NaCrF4 (P21/c): calculated and measured properties

Volume
- calculated, PBE+U: 13.39 Å³/atom
- calculated, r²SCAN+U: 12.41 Å³/atom
- expt.: 12.66 Å³/atom (diffraction)